Computed values

When Hf2TaNi2Si3 (space group Cm) is calculated with PBE, the computed energy band gap is 0.00 eV.
We ran r2SCAN+SOC on Be3HgS2Se2 (space group No. 25) (-2% biaxial strain in the (010) plane) and found that its electron band mass is 0.31 m_e.
When chalcopyrite copper aluminum diselenide is calculated with PBE, the hole effective mass m_h* harmonically averaged over directions is 0.337 m_e.
As measured, unstrained In6Se7 (P21) has a volume of 25.55 Å³/atom (diffraction). When In6Se7 (space group No. 11) (+0.8% biaxial strain in the (001) plane) is calculated with r2SCAN, the cell volume per atom is 26.6 Å³/atom.
When AlBi3O6 (space group No. 146) is calculated with LDA, the computed E_g^dir is 2.437 eV.
When Al2YN3 (space group No. 8) is calculated with HSE06@PBE, the computed energy band gap is 3.56 eV.
In the lab, MgMoO4 (C2/m) shows a volume of 13.23 Å³/atom (293 K, diffraction). When MgMoO4 (space group Cmcm) is calculated with SevenNet-0 (machine-learned potential), the cell volume per atom is 13.9 Å³/atom.
We ran PET-OMat-S (machine-learned potential) on Ni5Pt2Fe3 (space group No. 12) and found that its formation energy per atom is -0.09 eV per atom.
When Ni2PdFe (space group No. 25) is calculated with EAM (force field), the cell volume per atom is 12.2 Å³/atom.
We ran rVV10 on AlCu2Ni (space group No. 216) and found that its computed energy band gap is 0.00 eV.
When Ni2AuAgO4 (space group No. 194) is calculated with r2SCAN, the magnetic moment is 0.25 μB per atom.
When LaPt5 (space group P6/mmm) (+3% biaxial strain in the (0001) plane) is calculated with PW91, the N(E) within ~0.2 eV of E_F is 0.676 states/eV per atom.